{"formula": "BaCrO4", "sg": "Pnma", "xc": "HSE", "theoretical smallest direct band-gap energy Eg,dir [eV]": 4.41, "experimental value": "band gap = 2.63 eV"}
{"formula": "K₂AuBi", "sg": "#63", "xc": "HSE", "theoretical smallest direct band-gap energy Eg,dir [eV]": 1.58, "theoretical fundamental gap including spin–orbit effects [eV]": 1.32}
{"formula": "HfCd7Sn8Sb8As8", "sg": "P1", "xc": "r²SCAN+rVV10", "theoretical Eg [eV]": 0.00}
{"formula": "BaPt (11-24) surface", "sg": "#194", "xc": "r²SCAN", "surface energy σ [J m⁻²]": 0.69}
{"formula": "In2ThSe3", "sg": "P21/m", "case": "(100) surface", "xc": "r²SCAN+rVV10", "surface energy σ [J m⁻²]": 0.18}
{"formula": "alpha-PbSnF₄ (001) surface", "xc": "r²SCAN+rVV10", "remark": "the crystal distorts in a learned potential", "χ (semilocal DFT) [eV]": 2.34, "ionisation potential from a semi-local functional [eV]": 5.96}
{"formula": "MgTi₄N₅", "sg": "#71", "case": "pH: 7", "xc": "a Pourbaix diagram (r²SCAN+rVV10, with tabulated energies of ions and oxides)", "Gibbs free energy relative to the stable Pourbaix phases at 1.23 V and pH 7 [eV/atom]": 3.22, "fraction of non-O, non-H atoms dissolved or released as gas at pH 7 and 1.23 V [%]": 60, "volume of O-bearing solid corrosion products normalized to the volume of material consumed (pH 7, 1.23 V)": 1.3}
{"formula": "Ca₂Ir₃O₈", "sg": "#12", "xc": "r²SCAN", "maximum on-site magnetic moment [μ_B]": 0.41, "magnetization [T]": 0.00, "energy change from FM to the most stable non-FM ordering [meV per magnetic atom]": -30}
{"formula": "NaCrO(AsO₄)", "sg": "#15", "xc": "r²SCAN", "compression modulus [GPa]": 106}
{"formula": "Sr₅In₂Bi₆", "sg": "#55", "xc": "r²SCAN+rVV10", "compression modulus [GPa]": 33}
{"formula": "Ag₃ZnF₆", "sg": "#14", "xc": "r²SCAN+rVV10", "mass density [g cm⁻³]": 6.30, "energy relative to the most stable decomposition products [meV/atom]": 21, "cohesive energy (E_coh) [eV/atom]": 3.30}
{"formula": "LaThCo₄", "sg": "#47", "xc": "r²SCAN", "magnetic moment per atom [Bohr magnetons per atom]": 0.00}
{"formula": "mullite-type Al₅O₆(BO₃)", "case": "(100) slab", "xc": "r²SCAN", "ionisation potential from a semi-local functional [eV]": 7.92, "χ (semilocal DFT) [eV]": 2.29}
{"formula": "Na8Tl7Ni8CoF48", "sg": "P312", "xc": "HSE", "maximum on-site magnetic moment [μ_B]": 3.21, "magnetization [T]": 0.23}
{"formula": "chalcopyrite BeSnP₂", "xc": "HSE", "magnetic moment per atom [Bohr magnetons per atom]": 0.00}
{"formula": "Ti₂TaC₂", "sg": "#15", "case": "dilute-limit Cu incorporation", "xc": "r²SCAN", "E_sol(Cu) [eV]": 2.62, "Cu dissolution enthalpy under solute-saturated conditions [eV]": 2.74, "Cu impurity relaxation volume Ω_rel [Å^3]": 8.0, "solution enthalpy difference (at saturation minus from the element) [eV]": 0.11}